Computed values

Calculations on BaTaNO2 (space group Imma) with PBEsol yield a mean atomic volume of 13.7 Å3/atom. With CHGNet 0.3.0 (machine-learned potential), we obtain for MnFePt2Ni4 (space group No. 25) ((001) plane strained biaxially by +1.6%) a mean atomic volume of 12.5 Å3/atom. With rVV10, we obtain for CH3Cl3Sn (space group No. 62) (at 2 GPa) a mean atomic volume of 16.8 Å3/atom. When CH3Cl3Sn (Pnma) at ambient pressure is measured, the volume is 20.38 Å³/atom (293 K, diffraction). Calculations on double perovskite strontium aluminum tantalate (space group No. 225) (under uniaxial strain of +1% in the [110] direction) with SevenNet-l3i5 (machine-learned potential) yield a mean atomic volume of 12.2 Å3/atom. Calculations on Ta7Mo (space group No. 139) ((001) plane strained biaxially by +1.5%) with EAM (force field) yield a mean atomic volume of 17.9 Å3/atom. Calculations on In2B6N5P3 (space group No. 156) with MACE-MPA-0 (machine-learned potential) yield a mean atomic volume of 10.3 Å3/atom. With PBEsol, we obtain for Nb8Al (space group No. 12) (remark: doubtful: it relaxed to a cell whose proportions differ from the given one's by over 8%) a mean atomic volume of 17.3 Å3/atom. Calculations on VRuFeIn (space group No. 216) with PBEsol yield a mean atomic volume of 13.8 Å3/atom. Calculations on C4Cl3CoO4Ge (space group R3) with r2SCAN+D3(BJ) yield a mean atomic volume of 19.1 Å3/atom. With LDA, we obtain for Ag2NiAu (space group No. 123) (at 1.5 GPa) a mean atomic volume of 14.5 Å3/atom. With MACE-MPA-0 (machine-learned potential), we obtain for SrCaAl2O5 (space group No. 8) a mean atomic volume of 12.3 Å3/atom. Calculations on CrNi2 (space group No. 69) with SevenNet-0 (machine-learned potential) (remark: doubtful: it relaxed to a cell whose proportions differ from the given one's by over 8%) yield a mean atomic volume of 10.8 Å3/atom. Calculations on NaLaZr2O6 (space group No. 146) with SevenNet-0+D3(BJ) (machine-learned potential) yield a mean atomic volume of 13.8 Å3/atom. With MACE-MPA-0+D3(BJ) (machine-learned potential), we obtain for Bi2Se3 (bismuth selenide) (space group No. 159) a mean atomic volume of 28.6 Å3/atom. In the lab, Bi2Se3 (R-3m) shows a volume of 28.38 Å³/atom (diffraction). Calculations on TiZr2S5Se (space group No. 8) with PET-OMAD-S+D3(BJ) (machine-learned potential) yield a mean atomic volume of 19.6 Å3/atom. Calculations on WAs2 (space group C2/m) (+2.4% biaxial strain in the (001) plane) with PBEsol yield a mean atomic volume of 17.3 Å3/atom.